{"compound": "cubic Sr3PCl3", "space_group": "Pm-3m", "method": "GGA-PBEsol", "volume per atom [Å^3/atom]": 30}
{"compound": "trigonal Al4Te2SeS", "space_group": "P3m1", "method": "PET-MAD-S 1.6+D3(BJ) (machine-learned potential)", "volume per atom [Å^3/atom]": 27}
{"compound": "cubic VNiSi", "space_group": "F-43m", "method": "GGA-PBE", "volume per atom [Å^3/atom]": 14}
{"compound": "orthorhombic ordered Nb0.75Ta0.25O2", "space_group": "C222", "method": "PET-OMAD-S (machine-learned potential)", "volume per atom [Å^3/atom]": 12}
{"compound": "cubic gallium selenide (GaSe)", "space_group": "Fm-3m", "method": "r²SCAN", "volume per atom [Å^3/atom]": 20, "experimental value": "GaSe (P63/mmc): volume = 24.24 Å³/atom (diffraction)"}
{"compound": "tetragonal BaPd2PAs", "space_group": "P4/mmm", "system": "(001) biaxial strain, ε = +3%", "method": "MACE-MPA-0 (machine-learned potential)", "volume per atom [Å^3/atom]": 22}
{"compound": "trigonal ordered GaSe0.25S0.75", "space_group": "P3m1", "system": "uniaxial [1-100] strain of +1.2%", "method": "PBE+D3(BJ)", "volume per atom [Å^3/atom]": 23}
{"compound": "orthorhombic Ga4N3P", "space_group": "Imm2", "method": "PBE+D3(BJ)", "volume per atom [Å^3/atom]": 14}
{"compound": "monoclinic ordered Sn0.25Ge0.75O2", "space_group": "C2/m", "method": "MACE-MPA-0 (machine-learned potential)", "volume per atom [Å^3/atom]": 10}
{"compound": "PbSnTe2", "space_group": "P4/mmm", "system": "+0.8% uniaxial strain along [001]", "method": "vdW-DF-cx", "volume per atom [Å^3/atom]": 34}
{"compound": "rhombohedral Cd2Zn3S3Se2", "space_group": "R3m", "method": "GGA-PBE", "volume per atom [Å^3/atom]": 24}
{"compound": "cubic K2AgLuCl6", "space_group": "Fm-3m", "system": "under an applied pressure of 4 GPa", "method": "GGA-PBE", "volume per atom [Å^3/atom]": 27}
{"compound": "tetragonal sodium lanthanum titanate (NaLaTi2O6)", "space_group": "I-42m", "system": "(001) biaxial strain, ε = -2.4%", "method": "GGA-PBEsol", "volume per atom [Å^3/atom]": 11}
{"compound": "orthorhombic FeCoPtNi", "space_group": "Pmmm", "method": "SevenNet-l3i5 (machine-learned potential)", "volume per atom [Å^3/atom]": 12}
{"compound": "monoclinic Sc3Ga2Al3N8", "space_group": "Pm", "method": "MACE-MPA-0 (machine-learned potential)", "volume per atom [Å^3/atom]": 12}
{"compound": "MgAlCH", "space_group": "P4/mmm", "system": "+1.5% uniaxial strain along [110]", "method": "r²SCAN", "volume per atom [Å^3/atom]": 10}
{"compound": "rhombohedral Li7TaO6", "space_group": "R3", "system": "uniaxial [0001] strain of -1%", "method": "DFT-LDA", "volume per atom [Å^3/atom]": 9}
{"compound": "In3PAsSb", "space_group": "P3m1", "method": "PET-OMat-S (machine-learned potential)", "volume per atom [Å^3/atom]": 31}
{"compound": "orthorhombic ordered Sc0.5In0.5N", "space_group": "Pmmn", "method": "MS2", "volume per atom [Å^3/atom]": 12}
{"compound": "Sc2O3", "space_group": "P-3m1", "system": "+1.2% uniaxial strain along [11-20]", "method": "rigid-ion Morse (force field)", "remark": "doubtful: it relaxed to a cell whose proportions differ from the given one's by over 8%", "volume per atom [Å^3/atom]": 12, "experimental value": "unstrained Sc2O3 (Ia-3): volume = 11.92 Å³/atom (diffraction)"}
{"compound": "monoclinic Zn2GaAl3O8", "space_group": "Cm", "system": "(001) biaxial strain, ε = +1.5%", "method": "MACE-MPA-0+D3(BJ) (machine-learned potential)", "volume per atom [Å^3/atom]": 10}
{"compound": "hexagonal HfMoPb2S4", "space_group": "P-6m2", "method": "optB88-vdW", "volume per atom [Å^3/atom]": 23}
{"compound": "trigonal SnPb2CGe2", "space_group": "P3m1", "method": "optB86b-vdW", "volume per atom [Å^3/atom]": 25}
{"compound": "ZnZrO3", "space_group": "R3c", "method": "GGA-PBEsol", "volume per atom [Å^3/atom]": 12}
{"compound": "orthorhombic magnesium silicon nitride", "space_group": "Pna21", "system": "uniaxial [100] strain of -1%", "method": "SevenNet-0 (machine-learned potential)", "volume per atom [Å^3/atom]": 11}
{"compound": "TaW4Mo3", "space_group": "Cmmm", "system": "-1% uniaxial strain along [010]", "method": "r²SCAN", "volume per atom [Å^3/atom]": 16}
{"compound": "K4ZnP2", "space_group": "C2221", "system": "+4.5% biaxial strain in the (001) plane", "method": "r²SCAN", "volume per atom [Å^3/atom]": 33, "experimental value": "unstrained K4ZnP2 (R-3m): volume = 34.53 Å³/atom (diffraction)"}
{"compound": "orthorhombic PdNi3GeSi", "space_group": "Pmma", "method": "MACE-MPA-0 (machine-learned potential)", "volume per atom [Å^3/atom]": 13}
{"compound": "monoclinic PtHgO2", "space_group": "P21/c", "method": "GGA-PBEsol", "volume per atom [Å^3/atom]": 15}
{"compound": "3C-silicon carbide", "space_group": "F-43m", "system": "uniaxial [110] strain of +0.75%", "method": "GGA-PBE", "volume per atom [Å^3/atom]": 11, "experimental value": "unstrained SiC (F-43m): volume = 10.35 Å³/atom (diffraction)"}
{"compound": "beta-lithium phosphate", "space_group": "Pmn21", "system": "(100) biaxial strain, ε = -0.75%", "method": "GGA-PBE", "volume per atom [Å^3/atom]": 10, "experimental value": "unstrained Li3PO4 (Pmn21): volume = 9.72 Å³/atom (diffraction)"}
{"compound": "rhombohedral RuNiSi4", "space_group": "R-3m", "method": "GGA-PBEsol", "volume per atom [Å^3/atom]": 14}